Benchmark for Cs4ThMo4O16 (P2/c)

Volume. Calculations give 19.45 Å³/atom with r2SCAN. Measurements give 19.25 Å³/atom (293 K, diffraction).